Calculated properties

Formula, Space group, System, experiment, Theory, Remark, Calculated band gap [eV]
PbBr2, P63mc, "sheet, 3 layers", "bulk PbBr2 (Pnma): optical gap = 3.97 eV (8 K, polarized reflectance)", r²SCAN+rVV10, -, 3.0
monoclinic SnTiSSe₃, "Pm, monoclinic", -, -, DFT-LDA, -, 0.0
(112̄0) hexagonal CoIrMn₂Ge₂ surface, "P6̄m2, hexagonal", t_film = 6.2 Å, -, DFT (PBEsol), -, 0.0
(110) γ''-FeN surface, -, t_film = 22.1 Å, -, r2SCAN meta-GGA, doubtful, 0.0
NiAs2, Fm-3m, "(111) surface, 13.4 Å film", "bulk NiAs2 (β, rammelsbergite, marcasite type, Pnnm): band gap = 0.05 eV (ceramic, thermal gap, approximate, from data at 400-500 K, resistivity vs temperature)", DFT (PBEsol), -, 0.0
KNaSe, F-43m, -, -, r2SCAN meta-GGA, -, 2.5
monoclinic Ag₂Mg, "C2/m, monoclinic", -, -, DFT (PBE), -, 0.0
Cd2HgSeTe2, Imm2, "(010) surface, 4.6 Å film", -, DFT-LDA, -, 1.7
rhombohedral Al₄ZnPd, "R3̄m, rhombohedral", -, -, DFT (PBEsol), -, 0.0
(101̄0) wurtzite ZnTe surface, "P6₃mc, hexagonal", t_film = 14.8 Å, "ZnTe (P63mc): band gap = 2.3 eV (nanostructure, micro-photoluminescence of single nanowires at room temperature)", HSE06@PBE, -, 2.5
(110) orthorhombic Ga₃P₂As surface, "Cmc2₁, orthorhombic", t_film = 3.8 Å, -, HSE06@PBE, -, 2.9
(100) polar orthorhombic HfO₂ surface, "Pca2₁, orthorhombic", t_film = 5.2 Å, bulk HfO2 (amorphous): band gap = 5.7 eV (electron energy loss spectroscopy), r2SCAN meta-GGA, -, 4.6